Simulation summary

lanthanum iron sulfide LaFeS₃ (R3m, No. 160), under 4.5 GPa | PBE | a-axis length: 6.390 angstrom | c lattice constant: 7.772 angstrom | density: 5.274 g cm⁻³ | nearest-neighbor distance averaged over all atoms: 2.362 angstrom | minimum first-shell coordination distance d_min of Fe: 2.183 angstrom | longest Fe–neighbour distance in the first coordination sphere: 2.384 angstrom
Sn5Ge2Si3 (R3m) | r2SCAN+rVV10 | DOS near EF (about ±0.2 eV): 0.089 states/eV per atom
niobium fluoride NbF₅ (I4/m, No. 87) | PBE+rVV10L (remark: doubtful) | orientationally averaged effective hole mass (harmonic average): 8.255 m_0
SnSi3O8 (C2/m) | r2SCAN | volume per atom: 8.8 Å^3/atom
Mn₂PtNi intermetallic (Pmmm, No. 47), +1% biaxial strain parallel to (001) | PBEsol (remark: doubtful) | DOS near EF (about ±0.2 eV): 1.322 states/eV per atom | mean Fermi velocity ⟨vF⟩: 2.156 10⁵ m/s
ordered Cd₀.₂₅Zn₀.₇₅S (P3m1, No. 156), under +6.75% shear between [0001] and [11-20] | revPBE+D3(BJ) | computed smallest valence-to-conduction band gap at the same k-point: 1.576 eV [measured: Cd0.25Zn0.75S (alloy, P63mc): band gap = 3.2 eV (film, optical absorption)]
ordered CuS₀.₅Se₀.₅ (P3m1, No. 156) | SevenNet-0 (machine-learned potential) (remark: without LO-TO splitting) | highest phonon wavenumber at q = 0 (without LO–TO splitting): 427 1/cm
indium gallium sulfide InGaS₃ (C2/m, No. 12), +1% biaxial strain parallel to (001) | PBEsol | strain energy: 1.568 meV/atom | average in-plane normal stress (+ tensile, − compressive): 1.325 GPa
alpha-OSn, +1.2% biaxial strain parallel to (001) | PBE+D3(BJ) (remark: without LO-TO splitting) | highest phonon wavenumber at q = 0 (without LO–TO splitting): 430 1/cm
strontium scandium niobium oxide Sr₂ScNbO₆ (Amm2, No. 38) | LDA | conduction-band effective mass: 0.88 m_0
gallium aluminum nitride Ga₂AlN₃ (P3m1, No. 156), ordering with P3m1 symmetry, 33% of pairs unlike | WC (remark: doubtful: it includes the strain energy of another functional's geometry) | E_f: -0.81 eV per atom
tin tantalum germanide Sn₄TaGe₃ (P3m1, No. 156) | SevenNet-l3i5 (machine-learned potential) | volume per atom: 29.6 Å^3/atom
erbium vanadium oxide ErVO₄ (I-4m2, No. 119), at the lattice parameters of ErTaO₄ | PBEsol | nearest-neighbor distance averaged over all atoms: 1.955 angstrom | mean bond length between the V site and its 6 nearest neighbours: 1.954 angstrom
RhMnS4 (P21/c) | PW91 (remark: doubtful) | DOS near EF (about ±0.4 eV): 0.169 states/eV per atom
ordered PtSi₀.₅Ge₁.₅ (Cm, No. 8) | revPBE (remark: doubtful: it includes the strain energy of another functional's geometry) | E_f: -0.01 eV per atom
fluorite-type F₂Pb, under +1.5% shear between [110] and [001] | HSE06@PBE | computed smallest valence-to-conduction band gap at the same k-point: 5.892 eV [measured: unstrained F2Pb (CaF2 type, Fm-3m): band gap = 5.0 eV (approximate)]